DFT results

- Sr3Ga3Si2TaO14 in P321: SevenNet-l3i5+D3(BJ) (machine-learned potential) volume 13.3 Å³/atom; vs measured: volume 13.15 Å³/atom (diffraction)
- monoclinic Ga$_2$O$_3$: SevenNet-0 (machine-learned potential) ΔE$_f$ -1.89 eV/atom; vs measured: formation enthalpy -1090 kJ/mol
- Ba$_2$SrTi$_3$O$_9$ in P4mm: r2SCAN reciprocal of the direction-averaged inverse hole effective mass 1.255 m_e
- Mn2Co2N in P4/mmm, +1% biaxial strain in the (110) plane: PBEsol perpendicular strain ε$_⊥$ along the (110) normal -0.554 %
- cubic RbCdF3 in Pm-3m, +2.25% shear strain between [001] and [110]: PBE effective mass of electrons 0.43 m_e
- ordered PtGe$_{0.5}$Si$_{0.5}$ in Pmc2$_1$: MACE-MPA-0 (machine-learned potential) bulk modulus B$_0$ 166 GPa
- SrTiO$_3$ in Pm$\bar{3}$m, with the lattice vectors of SrHfO$_3$: PET-MAD-S 1.6+D3(BJ) (machine-learned potential) aggregate compressional wave velocity V$_P$ 6.596 km s⁻¹, transverse sound velocity v$_t$ of the polycrystalline aggregate 4.175 km s⁻¹, Debye temperature (elastic) 569.6 K; vs measured: SrTiO3 (perovskite, Pm-3m): longitudinal speed of sound 8.03 km/s (isotropic aggregate value); unstrained SrTiO3 (perovskite structure, Pm-3m): transverse speed of sound 4.78 km/s (polycrystal); unstrained SrTiO3 (perovskite, Pm-3m): Debye temperature 689.6 K (298 K, from elastic constants, from room-temperature elastic constants)
- Li$_3$Co$_2$NiO$_6$ in C2/m, biaxially strained by -1.6% in the (001) plane: PBEsol lattice parameter along the a axis 12.28 Å, b-axis length 2.763 Å, c-axis length 5.711 Å, theoretical density 5.147 g/cm3, mean nearest-neighbor separation 1.922 Å, smallest first-neighbour distance of lithium 1.977 Å
- SrBi2O4, sheet: PBE+D3 reciprocal of the direction-averaged inverse hole effective mass 2.548 m_e
- GeSe, sheet, +0.75% biaxial strain in its plane: PBEsol energy relative to the unstrained structure 0.839 meV/atom, mean in-plane 2D stress (positive = tensile) 0.506 N/m
- Na$_3$H$_6$PO$_7$ in R3: PBE0 calculated bandgap 7.08 eV
- Ta$_2$W$_3$C$_2$N$_3$ in Pm: TPSS volume 10.6 Å³/atom